First-principles data

Antimony replacing selenium in a sheet of HfSeTe (14.3% Sb) was studied in DFT (LDA) (remark: doubtful), where its electron work function equals 5.26 eV.

Within DFT (r2SCAN), rhombohedral SnCsI₃ (space group R-3m) is found to have a volume per atom of 48.1 Å³/atom. As measured, SnCsI3 (Pnma) has a volume of 43.59 Å³/atom (300 K, diffraction).

Within RPBE, tetragonal CuIrMo₆ (space group P4/mmm) is found to have a DOS near EF (about ±0.4 eV) of 0.843 states/eV per atom.

scheelite-type WPbO₄ (001) (11.9 Å film) was studied in SevenNet-0 (machine-learned potential), where its surface energy per unit area equals 0.22 J m⁻².